Calculated properties

* ZnHg3Se4 (P-43m): HSE06+D3(BJ) theoretical smallest direct gap 0.335 eV
* trigonal VNb2CN2 (P3m1): PET-OMAD-S (machine-learned potential) elastic constant C44 95.64 GPa, Poisson's ratio (Hill average) 0.332, longitudinal speed of sound in a polycrystal 7.549 km/s, transverse speed of sound in a polycrystal 3.783 km/s, elastic Debye temperature 585.8 K
* zinc-blende ZnSe (F-43m), +2% uniaxial strain along [111], other dimensions held: DFT (PBEsol) mean distance to the nearest neighbour 2.454 Å, shortest distance from Se to its first shell of neighbours 2.454 Å, longest distance from Se to its first shell of neighbours 2.469 Å
* Si5Ge3Sn2 (R3m), +1.2% uniaxial strain along [0001]: DFT-LDA density of states within about 0.2 eV of the Fermi level 0.043 states/eV per atom, energy relative to the unstrained cell 1.517 meV/atom, uniaxial stress, positive in tension 1.757 GPa
* B2 CoFe (Pm-3m), +1% biaxial strain in the (001) plane: MEAM (force field) volume 11.7 Å³/atom [expt.: unstrained CoFe (Pm-3m): volume 11.66 Å³/atom (diffraction)]
* hexagonal SnO2 (P6222): vdW-DF-cx volume 22.6 Å³/atom [expt.: SnO2 (P42/mnm): volume 11.91 Å³/atom (diffraction)]
* Ta2O5 (Cmmm), -1% biaxial strain in the (100) plane: DFT (PBE) lattice constant a 3.898 Å, lattice constant b 13.02 Å, lattice constant c 3.852 Å, density 7.509 g/cm³, mean distance to the nearest neighbour 1.942 Å, shortest distance from O to its first shell of neighbours 1.908 Å [expt.: unstrained Ta2O5 (rhombic): density 8.2 g/cm³]
* rhombohedral Ga7Te10 (R32), at 6 GPa: DFT-LDA hole mass (harmonic mean over directions) 1.115 m_e
* orthorhombic TaNbO5 (Pmm2): DFT (r2SCAN) hole mass (harmonic mean over directions) 1.992 m_e
* LaBiAl2O6 (P-3m1), on the lattice of LaYAl2O6: DFT (PBE) mean distance to the nearest neighbour 1.947 Å, mean distance from the Bi site to its 6 nearest neighbours 2.348 Å
* rhombohedral ordered Mg0.5Zn0.5O (R-3m), -1% biaxial strain in the (0001) plane: DFT-LDA (remark: without LO-TO splitting) highest zone-center phonon 563 cm-1
* cubic BaTiO3 (Pm-3m), +3% biaxial strain in the (001) plane, other dimensions held: DFT (PBE) electron effective mass 0.65 m_e [expt.: unstrained BaTiO3 (phase not stated): electron mass 10 m_e (smallest effective mass, slightly oxygen-deficient)]
* monoclinic Au7Cu (C2/m), +2% biaxial strain in the (100) plane: DFT-LDA (remark: doubtful: the k-mesh, or the interpolation on it, may be too coarse) density of states within about 0.2 eV of the Fermi level 0.261 states/eV per atom
* alpha-CsPbI3 (Pm-3m): DFT (PBE) bulk modulus 15 GPa [expt.: CsPbI3 (orthorhombic Pnma): bulk modulus 27.7 GPa (298 K, synchrotron XRD)]
* cubic KRhIn (F-43m): DFT (PBE) density 5.346 g/cm³, mean distance to the nearest neighbour 2.959 Å, lattice constant a 6.833 Å, mean distance from the Rh site to its 8 nearest neighbours 2.959 Å
* monoclinic In6GaAlN8 (Pm): GFN1-xTB (tight binding) lowest optical phonon at the zone centre (negative if imaginary) 48.06 cm⁻¹
* NaO (Immm), -3.6% biaxial strain in the (010) plane, other dimensions held: DFT (PBE) mean distance to the nearest neighbour 1.923 Å, shortest distance from O to its first shell of neighbours 1.534 Å, longest distance from O to its first shell of neighbours 1.534 Å
* CdZnS2 (P3m1): PET-MAD-S 1.6 (machine-learned potential) (remark: without LO-TO splitting) highest zone-center phonon 328 cm-1
* cubic SnHfO3: DFT (PBEsol) lattice constant a 4.094 Å, density 8.352 g/cm³, mean distance to the nearest neighbour 2.217 Å, shortest distance from Hf to its first shell of neighbours 2.047 Å, longest distance from Hf to its first shell of neighbours 2.047 Å
* TaWTe8 (P422), -1.5% uniaxial strain along [001]: SevenNet-0 (machine-learned potential) (remark: doubtful: it relaxed to a cell whose proportions differ from the given one's by over 8%) volume 30.2 Å³/atom
* W3MoSe5Te3 (Pm), +5.4% shear strain between [010] and [001]: DFT (PBE) (remark: doubtful) electron effective mass 0.53 m_e
* Ca2Mg4PBi3 (P3m1): DFT (PBEsol) hole mass (harmonic mean over directions) 0.141 m_e
* orthorhombic TaWMo2Se8 (Pmm2), +2.25% biaxial strain in the (010) plane: GFN1-xTB (tight binding) volume 19.9 Å³/atom
* monoclinic ordered Sn0.25Si0.75O2 (C2): DFT-LDA shortest distance from Si to its first shell of neighbours 1.612 Å, longest distance from Si to its first shell of neighbours 1.630 Å
* L10 NiCu: DFT-LDA (remark: doubtful) density of states within about 0.2 eV of the Fermi level 1.066 states/eV per atom
* Nb8C3N5 (Pmmm), +1.5% biaxial strain in the (001) plane, other dimensions held: DFT (PBE) (remark: doubtful) energy relative to the unstrained cell 9.729 meV/atom
* Ti (P6/mmm), at 2 GPa: DFT (PBEsol) density of states within about 0.2 eV of the Fermi level 0.972 states/eV per atom, mean Fermi velocity 2.286 10⁵ m/s
* cubic ScHfCo4 (F-43m): PET-OMat-S (machine-learned potential) formation energy -0.36 eV/atom
* MgSnCSe (R3m), -1.6% uniaxial strain along [11-20]: MACE-MPA-0 (machine-learned potential) energy relative to the unstrained cell 1.544 meV/atom, uniaxial stress, positive in tension -1.458 GPa
* rhombohedral Ga7P6As (R3m): DFT (PBE) hole mass (harmonic mean over directions) 0.218 m_e
* rhombohedral ordered Si3.5Ge1.5C2 (R3m), at 3 GPa: rSCAN density of states within about 0.4 eV of the Fermi level 0.223 states/eV per atom
* 2H-CuInO2 (P63/mmc), -1.6% biaxial strain in the (11-20) plane: DFT (PBE) (remark: without LO-TO splitting) highest zone-center phonon 709 cm-1 [expt.: unstrained CuInO2 (3-layer polytype, R-3m): highest zone-centre phonon 678 cm⁻¹ (powder, Raman)]